DFT results

At the transition-state theory on r2SCAN+rVV10 level, the reaction Mo(PhEt)2 → C16H19Mo* + H* (by C-H scission; Mo(PhEt)2 = bis(ethylbenzene)molybdenum) on Pt (111), bare (1.07 nm² cell, gas at 10 Pa) (remark: this method missed its lab check on sticking probabilities; a structure isn't fully relaxed; assumes that the H is carried off; crowded by its periodic images; its electronic state is in doubt; the adsorbed molecule has a nearly broken bond; with estimated vibrations) shows a log10 of the net rate per site in s⁻¹ at 150 °C, ignoring competing reactions of 0.6, a log10 of the net rate per site in s⁻¹ at 250 °C, ignoring competing reactions of 3.3, a log10 of the net rate per site in s⁻¹ at 350 °C, ignoring competing reactions of 4.1 and a log10 of the net rate per site in s⁻¹ at 450 °C, ignoring competing reactions of 4.0.

According to RPBE, Sc₂RuIn (P4/mmm) has a unit cell dimension a of 3.3252 Å and a c-axis length of 7.3283 Å. In the lab, Sc2RuIn (P4/mmm) shows a = 3.303, c = 7.052 Å (293 K, diffraction).

At the r2SCAN+rVV10 level, Co(MeCp)2 adsorbed on α-cristobalite SiO2(101) with 4.9 single silanols per nm² (coverage 0.61 per nm², intact) shows a slab deformation energy of 0.17 eV, a distortion energy of the adsorbate, E_dist,ads of 0.02 eV, an interaction term of the adsorption energy, with adsorbate and surface in their deformed geometries of -0.98 eV and a nonlocal correlation contribution to the adsorption energy (dispersion) of -0.42 eV.

According to DFT-r2SCAN, Ba₃Ge₅ (Cmcm) (axes b < a < c) has a unit cell dimension a of 10.366 Å, a b-axis lattice constant of 8.689 Å and a c-axis length of 10.385 Å.

At the r2SCAN ΔSCF on r2SCAN+rVV10 geometries level, a surface Ru atom (bonded to 9 Ru, and to F of the adsorbate; level with the adsorbate-free surface's top heavy atom; one of 3 alike) beside reacted SF4 (split into F3S (on Ru) and F (on Ru)) on bare (0001)-oriented ruthenium surface (coverage 0.99 per nm²) (remark: its lab check passed, but had no case like this; other products may be lower) shows a Ru 3d5/2 binding energy (referenced to the Fermi level, calibrated to one measured line) of 279.73 eV, a Ru 3d5/2 relative binding energy (substrate line set to zero) of -0.27 eV, an initial-state contribution to the Ru 3d5/2 core-level shift relative to the substrate peak of -0.19 eV and a relaxation contribution to the Ru 3d5/2 chemical shift with respect to the substrate peak of -0.08 eV.

According to DFT-r2SCAN, Gd-doped wurtzite AlN with Gd on 16.7% of cation sites ((0001) film at -3% biaxial strain, one quasi-random Al40Gd8N48 cell, single domain) (remark: not checked against measurements) has a stiffness matrix element C11 of 346 GPa, a stiffness matrix element C12 of 166 GPa, a stiffness matrix element C13 of 122 GPa, a stiffness matrix element C33 of 355 GPa and a stiffness matrix element C44 of 77 GPa.

According to HSE06 + Boltzmann transport with a constant mean free path, Ni3N (P6322) (r2SCAN structure) (remark: the same calculation in r2SCAN missed its lab check; so anisotropic that a polycrystal's value can lie far from the mean) has a Hall carrier concentration nH at 295 K (from the magnitude of the mean RH) of 1.98 ×10²² cm⁻³ and a Hall mobility at 295 K divided by the mean free path in nm of 2.18 cm2/V·s.

According to LAK ΔSCF on r2SCAN geometries, an O atom (neighbours Ga at 1.84 Å (which has 4 O), In at 2.13 Å (5 O), In at 2.28 Å (5 O), In at 2.29 Å (6 O); 2.7 Å from the defect) at an O vacancy holding one H (charge +1; as H on metal; the missing O was bonded to 2 In and 1 Ga; nearest metals In at 2.0 Å, In at 2.1 Å, Ga at 2.8 Å, In at 3.1 Å and Ga at 3.2 Å) in amorphous In-Ga oxide (In:Ga = 2:1) (remark: not checked against measurements; a learned potential made the glass; includes a lasting rearrangement of the glass; without the cell's charged background, about 0.2 eV higher per unit of positive charge) has an O 1s core-level shift (CLS) from the mean O binding energy in the pristine film of 0.48 eV.

At the rev-vdW-DF2 level, an AbA-BaB-stacked antiparallel bilayer with WS₂ on top of MoS₂ (sites lettered from the bottom, anions in capitals, strained to a common lattice, in an applied vertical field D/ε0, positive upward, atoms held fixed, steps are vacuum above minus below, without the applied field's own drop) (remark: not checked against measurements) shows a potential step at an applied field of 2 V/nm of 2115.4 mV.

At the LAK on r2SCAN geometries level, an O atom (neighbours Ga at 1.89 Å (which has 3 O), In at 2.21 Å (5 O), In at 2.29 Å (6 O), In at 2.37 Å (6 O); 2.66 Å from the defect) at an O vacancy (charge +1; the missing O was bonded to 3 In and 1 Ga; nearest metals Ga at 1.9 Å, In at 2.1 Å, In at 2.4 Å, In at 2.5 Å and In at 3.7 Å) in a-InGaO (In:Ga = 3:1) (remark: not checked against measurements; a learned potential made the glass; this form is never the stable one in HSE06) shows an isotropic hyperfine interaction constant of the ¹⁷O nucleus of -57.0 MHz, a smallest-magnitude principal value of the ¹⁷O hyperfine tensor of -45.7 MHz, a principal value of A(¹⁷O) with the second-largest magnitude of -46.0 MHz and a principal ¹⁷O hyperfine coupling constant of largest magnitude of -79.2 MHz.

At the RPA@PBEsol//r2SCAN+rVV10 level, RuCp2 adsorbed on amorphous HfO2 with 6.7 F per nm² (coverage 0.84 per nm², intact) (remark: not checked against measurements; one small patch, and a learned potential made the glass; the surface is metastable, as it has a lower form) shows an adsorption energy E_ads (negative = exothermic) of -0.82 eV.

According to optB88-vdW//rev-vdW-DF2, Ti₃O₅ (C2/m) (remark: not checked against measurements) has an E_f of -3.23 eV atom⁻¹. Measurements on it find a formation enthalpy of -3.182 eV/atom (monoclinic, 298 K).

According to TASK on r2SCAN geometries, Si (Fd-3m) doped with 0.463 at.% substitutional Ge (2.3×10²⁰ cm⁻³) (periodic array of neutral dopants, at the undoped r2SCAN lattice, no spin-orbit coupling) (remark: not checked against measurements; the relaxation didn't fully converge) has a folding-corrected conduction band slope dE/dk relative to the undoped band's, at the energy one electron per dopant would fill up to of 1, a retained spectral weight (unfolded conduction band, at the level for 1 electron/dopant) of 100 %, a germanium admixture in the conduction band at the level reached if each dopant gave one electron of 0.6 % and a percentage contribution of the replaced atom to the undoped conduction band, at the level it would fill to if each dopant gave one electron of 0.5 %.

At the DFT-r2SCAN level, Al on C's site in C (Fd-3m) (in its lowest form at each charge) shows a relaxation volume in charge state +1 with the Fermi level at the valence band maximum of 10.3 Å^3, a relaxation volume at charge +1, Fermi level at the bottom of the conduction band of 11.1 Å^3, a dΔE_f/dε for (001) in-plane biaxial strain (positive in tension), q = +1, εF = 0 at the VBM of -517 meV/%, a minimum ∂E_form/∂ε over orientations, uniaxial tension along [110] with lateral relaxation, charge state +1, Fermi level at Ev of -281 meV/% and a max ∂E_form/∂ε for [110] uniaxial stress, tension positive, maximum taken over orientations, charge state q = +1, εF = VBM of -230 meV/%.

According to DFT-r2SCAN, a Ga atom (neighbours O at 1.87, 1.87, 1.89 and 2.02 Å; nearest metal Ga at 2.77 Å; 1.95 Å from the defect) at an O vacancy holding one H (charge 0; as H on metal; the missing O was bonded to 4 Ga; nearest metals Ga at 1.6 Å, Ga at 2.0 Å, Ga at 2.2 Å, Ga at 2.2 Å and Ga at 3.3 Å) in Ga₂O₃ in the amorphous state (remark: a learned potential made the glass; it may ionize in a larger cell; this form is never the stable one in HSE06) has a s-like net spin within the atom's PAW radius of 0.045 electrons, a np↑ − np↓ within the atomic PAW sphere of 0.044 electrons and a spin-up minus spin-down d occupation in the atom's PAW sphere of 0.014 electrons.

At the transition-state theory on rev-vdW-DF2//r2SCAN+rVV10 level, the reaction O-H* + MoO2Cl2 → O-MoO2Cl* + HCl at a full inhibitor layer of butyltrihydroxysilane (bound by Si(nBu)(OH)3 + OH* → SiC4H11O3* + H2O; 3.6 per nm²), less one molecule per cell, on amorphous Al2O3 with 7.2 OH per nm² (1.11 nm² cell, gas at 10 Pa) (remark: not checked against measurements; an unconfirmed saddle; one patch of a glass that a learned potential made; the slab has a lower form; with estimated vibrations) shows an Arrhenius activation energy Ea with the adsorbed state as initial state, T = 400 °C of 0.24 eV, a log10 of the forward rate constant from the adsorbed state (s⁻¹) at 400 °C of 11.4, a decadic logarithm of the reverse reaction rate constant, k in s⁻¹, at 400 °C of 12.0 and a log10 of the reaction probability per impingement at T = 400 °C of -0.8.